[PBE] ordered Mg0.5Zn0.5Te0.125Se0.875 in Pm: theoretical density = 4.141 g/cm3, mean nearest-neighbor separation = 2.540 angstrom, lattice constant a = 7.241 angstrom, length of lattice vector b = 4.183 angstrom, unit-cell edge length c = 13.76 angstrom, conventional unit-cell parameter β = 90.04 °
[PBEsol] ordered In0.5Ga0.5AlS3 in Cm: theoretical density = 3.586 g/cm3, mean nearest-neighbor separation = 2.320 angstrom, lattice constant a = 15.67 angstrom, length of lattice vector b = 3.684 angstrom, unit-cell edge length c = 7.092 angstrom, conventional unit-cell parameter β = 103.0 °
[PBEsol] CoIr in P4/mmm: theoretical density = 17.15 g/cm3, mean nearest-neighbor separation = 2.564 angstrom, mean nearest-neighbour (NN) distance of iridium for a coordination number of 12 = 2.582 angstrom, mean nearest-neighbour (NN) distance of cobalt for a coordination number of 12 = 2.582 angstrom
[PBEsol] ordered AlSb0.5P0.1As0.4 in P1: theoretical density = 3.916 g/cm3, mean nearest-neighbor separation = 2.496 angstrom, lattice constant a = 7.222 angstrom, length of lattice vector b = 7.223 angstrom, unit-cell edge length c = 11.03 angstrom, mean nearest-neighbour (NN) distance of phosphorus for a coordination number of 4 = 2.411 angstrom
[PBEsol] Na2K2HCl3 in I4/mmm: theoretical density = 1.919 g/cm3, mean nearest-neighbor separation = 2.767 angstrom, lattice constant a = 5.951 angstrom, unit-cell edge length c = 11.31 angstrom, mean nearest-neighbour (NN) distance of chlorine for a coordination number of 6 = 2.953 angstrom, mean nearest-neighbour (NN) distance of hydrogen for a coordination number of 6 = 2.855 angstrom
[r²SCAN] CsSnI2Cl in P4/mmm: theoretical density = 4.107 g/cm3, mean nearest-neighbor separation = 3.201 angstrom, lattice constant a = 6.290 angstrom, unit-cell edge length c = 5.528 angstrom, mean nearest-neighbour (NN) distance of iodine for a coordination number of 2 = 3.145 angstrom, mean nearest-neighbour (NN) distance of chlorine for a coordination number of 2 = 2.764 angstrom
[PBE] Fe2Co2PdPtMn2 in R3m: theoretical density = 9.935 g/cm3, mean nearest-neighbor separation = 2.520 angstrom, lattice constant a = 2.751 angstrom, unit-cell edge length c = 49.05 angstrom, mean nearest-neighbour (NN) distance of manganese for a coordination number of 12 = 2.687 angstrom
[PBEsol] MgCd3Zn2O6 in P3m1: theoretical density = 7.229 g/cm3, mean nearest-neighbor separation = 2.210 angstrom, lattice constant a = 3.151 angstrom, unit-cell edge length c = 15.71 angstrom, mean nearest-neighbour (NN) distance of magnesium for a coordination number of 6 = 2.152 angstrom, mean nearest-neighbour (NN) distance of cadmium for a coordination number of 6 = 2.330 angstrom
[PBEsol] ordered Ge0.5Sn1.5SiN4 in Pm: theoretical density = 5.175 g/cm3, mean nearest-neighbor separation = 1.835 angstrom, lattice constant a = 8.287 angstrom, length of lattice vector b = 3.176 angstrom, unit-cell edge length c = 8.371 angstrom, conventional unit-cell parameter β = 119.6 °
[PBEsol] CaCu5-type LaCo5: theoretical density = 8.726 g/cm3, mean nearest-neighbor separation = 2.494 angstrom, lattice constant a = 4.926 angstrom, unit-cell edge length c = 3.925 angstrom, mean nearest-neighbour (NN) distance of cobalt for a coordination number of 6 = 2.432 angstrom; vs experimental value: density 8.03 g/cm³ (X-ray density), a = 5.109, c = 3.967 Å (293 K, time-of-flight neutron powder diffraction)
[PBE] Ga2B2SbP3 in Fmm2: theoretical density = 4.440 g/cm3, mean nearest-neighbor separation = 2.156 angstrom, lattice constant a = 7.187 angstrom, length of lattice vector b = 7.321 angstrom, unit-cell edge length c = 10.68 angstrom, mean nearest-neighbour (NN) distance of phosphorus for a coordination number of 4 = 2.206 angstrom
[r²SCAN] ordered CdTe0.75Se0.25 in P-43m: theoretical density = 5.635 g/cm3, mean nearest-neighbor separation = 2.744 angstrom, lattice constant a = 6.452 angstrom, mean nearest-neighbour (NN) distance of tellurium for a coordination number of 4 = 2.829 angstrom, mean nearest-neighbour (NN) distance of selenium for a coordination number of 4 = 2.694 angstrom